First-principles data

SrB2ZrS3O3 (space group P1); DFT-HSE06; Debye characteristic temperature from elastic data 384.5 K
Sr2Au2CoO2S2 (space group I4/mmm); HISS (remark: doubtful); V/N 17.1 Å³/atom
AgF2K (space group P63/mmc, No. 194), -1.5% equibiaxial strain in (11-20); PET-OMat-S (machine-learned potential); strain energy 1.356 meV per atom; average of the two in-plane principal stresses (tension taken as positive) -0.832 GPa
AgAuPd2Sc2 (space group Amm2, No. 38); PET-MAD-S 1.6 (machine-learned potential) (remark: without LO-TO splitting); highest Γ-point phonon frequency 241 cm⁻¹
MgSe6Zn5 (space group Cm, No. 8); DFT-PBEsol; harmonic mean of the directional hole effective masses 0.288 m_0; G_Hill 24.83 GPa; Young's modulus E in the Hill approximation 65.62 GPa; max. Γ phonon freq. (computed cell) 307.4 cm⁻¹; ΔE_mix vs. R3m MgSe and R3m ZnSe 8.912 meV per atom; Poisson's ratio (Hill) 0.322
CdHg2Zn2Se5 (space group I-4m2), -1% biaxial strain in the (001) plane; DFT-PBEsol (remark: without LO-TO splitting); highest Γ-point phonon frequency 215 cm⁻¹
HfLaPd2 (space group P4/mmm, No. 123); DFT-PBEsol (remark: doubtful); Fermi-surface average of v_F 3.986 10⁵ m/s
Ba5OSSb2 (space group P4/mmm, No. 123); MACE-MPA-0 (machine-learned potential); elastic constant C44 16.86 GPa; Poisson's ratio (Hill) 0.255; longitudinal sound speed in the polycrystalline material 3.466 km/s; v_t (polycrystal) 1.989 km/s; Debye characteristic temperature from elastic data 196.6 K
Hf2Te6Ti (space group P-3m1, No. 164); r²SCAN+D3(BJ); a-axis lattice constant 3.909 Å; lattice constant c 20.04 Å; volumetric mass density 7.330 g/cm3; mean NN distance 2.842 Å
BaV2As2O11 (space group R-3m); DFT-PBEsol (remark: doubtful); harmonic mean of the directional hole effective masses 1.555 m_0
Bi2ClInSe3Te (space group Cm, No. 8); DFT-r2SCAN; electron effective mass m* 0.29 m_0
CdSe (cadmium(II) selenide) (space group Cmc21, No. 36); DFT-PBEsol; V/N 28.3 Å³/atom [experimental value: CdSe (P63mc): volume 28.05 Å³/atom (diffraction)]
wurtzite ZnTe (space group P63mc), +1.5% biaxial strain in the (10-10) plane, other dimensions held; DFT-r2SCAN; calculated minimum direct band gap 1.617 eV [experimental value: ZnTe (P63mc): band gap 2.3 eV (nanostructure, micro-photoluminescence of single nanowires at room temperature)]
IrNi3Zr2 (space group R-3m, No. 166); DFT-r2SCAN; volumetric mass density 10.51 g/cm3; mean NN distance 2.604 Å; a-axis lattice constant 4.891 Å; lattice constant c 12.60 Å; mean distance d_avg of the 16 nearest atoms from the Zr site 2.950 Å
S3Sn2Te3Zr (space group P3m1, No. 156); r²SCAN+rVV10; V/N 27.5 Å³/atom
AsBa3BiOSr (space group Imm2, No. 44); DFT-PBEsol; electron effective mass m* 0.16 m_0
AgHg2AlSe4 (space group I-42m); DFT-PBEsol (remark: without LO-TO splitting); highest Γ-point phonon frequency 335 cm⁻¹
S2Se2SnW (space group Cm, No. 8); r²SCAN+SOC (remark: doubtful: it includes the strain energy of another functional's geometry); formation enthalpy -0.28 eV/atom
CuNiZr4 (space group I422, No. 97); LAK; D(E) averaged from about 0.2 eV below to about 0.2 eV above E_F 0.992 states/eV per atom
Ag2Al2SSe3 (space group C2, No. 5); DFT-HSE06; max. Γ phonon freq. (computed cell) 419.2 cm⁻¹; ΔE_mix vs. I-42d AgAlSe2 and I-42d AgAlS2 3.412 meV per atom
MoRu2Sc3 (space group P4/mmm, No. 123); PET-OMAD-S (machine-learned potential); compression modulus 130 GPa
CdSSe3Sn3 (space group R3m, No. 160); mBEEF; formation enthalpy -0.36 eV/atom
HgMg2Te3 (space group Cc, No. 9); DFT-PBEsol; formation enthalpy -0.59 eV/atom
RbCl2F (space group P4/mmm), +1% uniaxial strain along [100], other dimensions held; DFT-r2SCAN; frequency of the lowest Γ-point optical mode (negative values denote imaginary frequencies) 57.65 cm⁻¹
In5GaP5As (space group Pmm2); PBE0-1/3; calculated minimum direct band gap 2.389 eV
TiNi6Cd (space group P4/mmm); DFT-PBEsol; D(E) averaged from about 0.2 eV below to about 0.2 eV above E_F 1.012 states/eV per atom; degree of spin polarisation around E_F -42.74 %; G_Hill 83.30 GPa; Young's modulus E in the Hill approximation 218.4 GPa; elastic constant C11 260.2 GPa; elastic constant C12 162.9 GPa
AlSb (aluminium antimonide) (space group P42/mnm, No. 136), uniaxially strained by -1.5% along [110]; DFT-HSE06; V/N 30.7 Å³/atom [experimental value: unstrained AlSb (F-43m): volume 28.86 Å³/atom (diffraction)]
ordered Nb0.75Ta0.25 (space group Fm-3m, No. 225); DFT (LDA) (remark: without LO-TO splitting); highest Γ-point phonon frequency 214 cm⁻¹
RuB2 (space group Pmmn), +1% biaxial strain in the (100) plane, other dimensions held; DFT-HSE06; calculated bandgap energy 0.00 eV [experimental value: unstrained RuB2 (Pmmn): band gap 0 eV (a metal, no gap)]
InS2Sc (space group R3m, No. 160); rev-vdW-DF2; V/N 22.4 Å³/atom
NRhTi2 (space group R-3m, No. 166); DFT-HSE06; D(E) averaged from about 0.2 eV below to about 0.2 eV above E_F 0.571 states/eV per atom; Fermi-surface average of v_F 4.038 10⁵ m/s
NbO5V (space group Pmn21, No. 31), +1.6% equibiaxial strain in (001); DFT-PBEsol (remark: without LO-TO splitting); highest Γ-point phonon frequency 973 cm⁻¹